First-principles data

Calculations on LiGaS2 in I-42d with r²SCAN yield a density of 2.93 g cm⁻³, a decomposition energy ΔE_d (compound minus competing phases) of -103 meV atom⁻¹ and an atomisation energy per atom of 3.77 eV per atom. Experimentally, LiGaS2 (Pna21) has a density of 2.94 g/cm³ (calculated X-ray density).

Calculations on MgMnO4H2 in Fdd2 with PBE+U yield a density of 3.73 g cm⁻³.

Calculations on Sn4NiK4 in P42/n with r²SCAN yield an atomic volume of 35.9 Å³ per atom.

Calculations on GdSeF in P4/nmm with r²SCAN yield a density of 7.71 g cm⁻³, a decomposition energy ΔE_d (compound minus competing phases) of -5 meV atom⁻¹ and an atomisation energy per atom of 5.63 eV per atom.

Calculations on GaCo2Fe5 in P4/mmm with r²SCAN yield a density of 8.16 g cm⁻³, a decomposition energy ΔE_d (compound minus competing phases) of 69 meV atom⁻¹, an atomisation energy per atom of 4.56 eV per atom and a Fermi-level density of states of 0.63 per eV per atom.

Calculations on PH3S in R3m with r2SCAN+D4 yield a calculated energy gap of 3.80 eV.

Calculations on Gd3CrS6 in C2/m with PBE yield a net magnetization of 0.00 Bohr magnetons per atom.

Calculations on Pt7Eu2LaB2 in R-3m with r²SCAN yield a net magnetization of 0.00 Bohr magnetons per atom.

Calculations on Rb6La2I7Br5 in P1 with r2SCAN+rVV10 yield a ΔE_f of -1.89 eV per atom.

Calculations on Os3Mn in P63/mmc (double counting: fixed, kelvin: 600) with PBEsol+DMFT at 600 K with a fixed double counting, paramagnetic yield a DMFT-calculated electronic gap of the paramagnet of 0.0 eV, a largest screened local moment along one axis from paramagnetic DMFT of 2.5 Bohr magnetons and a max. local √⟨m_z²⟩ (DMFT) of 3.02 Bohr magnetons.

With PBE, we obtain for CuCsS2 in Cmcm an atomic volume of 35.2 Å³ per atom.

Calculations on Mn2CuLi3S4 in P-42m with PBE yield a ΔE_f of -0.87 eV per atom.

Calculations on YNa3I6 in R-3 with PBE yield a density of 3.73 g cm⁻³, a decomposition energy ΔE_d (compound minus competing phases) of 10 meV atom⁻¹ and an atomisation energy per atom of 2.87 eV per atom.

Calculations on HgY2Li2TeSe4 in R3m with r2SCAN+D4 yield an atomic volume of 26.3 Å³ per atom.

Calculations on Tl4Pt3Gd4 in P-43m with r²SCAN yield an atomic volume of 26.9 Å³ per atom.

With r²SCAN, we obtain for AgTlCsF6 in I-4m2 a density of 5.33 g cm⁻³ and an atomisation energy per atom of 3.21 eV per atom.

Calculations on TiVFeSb in F-43m with r²SCAN yield an atomic volume of 15.3 Å³ per atom.

With HSE06, we obtain for CdTe2 in P-421m a calculated energy gap of 1.47 eV. In experiments on CdTe2 (Pa-3), the band gap is 1.08 eV (film, indirect gap).

With r2SCAN+rVV10, we obtain for Ni4KSe4 in Cmmm a density of 5.07 g cm⁻³, a decomposition energy ΔE_d (compound minus competing phases) of 62 meV atom⁻¹, an atomisation energy per atom of 3.95 eV per atom and a Fermi-level density of states of 0.70 per eV per atom.

With r2SCAN+rVV10, we obtain for YLaB2N4 in R32 an atomic volume of 12.0 Å³ per atom.

With r²SCAN, we obtain for RuWV2 in Fm-3m a calculated energy gap of 0.00 eV.

With r²SCAN, we obtain for RbSbOF4 in Imma a net magnetization of 0.00 Bohr magnetons per atom.

With r²SCAN, we obtain for SrGeO3 in P212121 an atomic volume of 15.0 Å³ per atom. In experiments on SrGeO3 (C2/c), the volume is 15.91 Å³/atom (293 K, diffraction).

With r²SCAN, we obtain for CaBa2B6O12 in R-3 a density of 3.63 g cm⁻³, a decomposition energy ΔE_d (compound minus competing phases) of -10 meV atom⁻¹ and an atomisation energy per atom of 6.60 eV per atom.

Calculations on RbBOF2 in Pnma with r²SCAN yield a ΔE_f of -2.96 eV per atom.

With r2SCAN+U, we obtain for Th2S3-type Ti2O3 in Pnma a density of 5.21 g cm⁻³. Experimentally, Ti2O3 (corundum, R-3c) has a density of 4.49 g/cm³.

Calculations on PrCs3S3 in C2/m with r²SCAN yield a density of 3.51 g cm⁻³ and a decomposition energy ΔE_d (compound minus competing phases) of 72 meV atom⁻¹.

Calculations on K2SO4 in P63mc with DD-RSH-CAM yield a calculated difference between the lowest direct and fundamental band gaps (E_dir − E_g) in DD-RSH-CAM of 0.05 eV.

With r2SCAN+rVV10, we obtain for C20Sb3O2F5 in P1 a ΔE_f of -0.70 eV per atom.

Calculations on NaInSn2 in P212121 with r²SCAN yield an atomic volume of 30.1 Å³ per atom.

With r²SCAN, we obtain for AgAuF5 in Imma a density of 5.05 g cm⁻³, a decomposition energy ΔE_d (compound minus competing phases) of 34 meV atom⁻¹ and an atomisation energy per atom of 2.75 eV per atom.

With r2SCAN+rVV10, we obtain for FeMnCs2Cl6 in P-3m1 a calculated minimum direct band gap of 0.96 eV.